Simulation summary

r2SCAN predicts that ScAlO3 (scandium orthoaluminate) (R32) (remark: doubtful) has a reciprocal of the direction-averaged inverse hole effective mass of 1.765 m_e.
r2SCAN predicts that CdSe2TeZn2 (Cmc21) has a reciprocal of the direction-averaged inverse hole effective mass of 0.289 m_e.
BEEF-vdW predicts that PbSi2Sn3 (Imm2) (+1.2% biaxial strain in the (100) plane) has a mean atomic volume of 32.9 Å³/atom.
AM05 predicts that C6NbTiW4 (P-6m2) has a density of states within about 0.4 eV of the Fermi energy of 0.429 states/eV per atom, a DOS spin polarization near E_F of 6.10 % and a largest atomic spin magnetic moment of 0.325 μ_B.
WC predicts that Cu2InPd3 (P-3m1) has a mean atomic volume of 14.8 Å³/atom.
PBEsol gives Co4La3Y (Imm2) a density of states within about 0.4 eV of the Fermi energy of 0.784 states/eV per atom, a DOS spin polarization near E_F of -5.52 %, an arithmetic mean of the Voigt and Reuss shear moduli of 22.81 GPa, a Young's modulus E in the Hill approximation of 62.43 GPa, a max. Γ phonon freq. (computed cell) of 292.5 cm-1 and a largest atomic spin magnetic moment of 0.705 μ_B.
r2SCANh predicts that Sr2GeSe4 (Ama2) (-0.75% biaxial strain in the (001) plane) has a calculated minimum vertical band gap of 2.714 eV. Experimentally, unstrained Sr2GeSe4 (Ama2) has a band gap of 2.0 eV (optical).
r2SCAN gives Ti2In (Cmcm) a density of states within about 0.2 eV of the Fermi energy of 0.858 states/eV per atom.
HISS gives CoCuTiW (Pmmm) a transverse sound velocity v_t of the polycrystalline aggregate of 2.638 km/s and a θ_D^el of 374.2 K.
r2SCAN predicts that ordered Zr0.5Ti0.5O2 (I41md) has a ρ of 4.838 g/cm³, a mean nearest-neighbour (NN) spacing of 1.969 Å, a lattice parameter along the a axis of 6.696 Å, a cell parameter along the c axis of 6.219 Å and a Zr-site bond length averaged over the 6 nearest neighbours of 2.090 Å. When Zr0.5Ti0.5O2 (orthorhombic, Pbcn) is measured, the density is 5.15 g/cm³ (theoretical density from unit cell).
HSE06 gives HfNa2O6Te (R-3) a heat of formation of -2.11 eV per atom.
r2SCAN predicts that chalcopyrite CdSnP2 (I-42d) (+2.25% shear strain between [001] and [100]) has a calculated minimum vertical band gap of 0.735 eV. Experiment gives unstrained CdSnP2 (I-42d) a band gap of 1.2 eV.
r2SCAN0 gives ordered Cs1.5Rb0.5Se (P-4m2) a calculated minimum vertical band gap of 3.428 eV.
PBEsol+SOC predicts that Ti (titanium) (P6/mmm) has a density of states within about 0.2 eV of the Fermi energy of 1.010 states/eV per atom and a ⟨v_F⟩ of 2.178 10⁵ m/s.
PBEsol predicts that Pd2Zn3 (P-3m1) has a bulk modulus B_0 of 123 GPa.
r2SCAN predicts that Ca2Pb (Fm-3m) (remark: without LO-TO splitting) has a top zone-centre optical mode of 173 cm-1.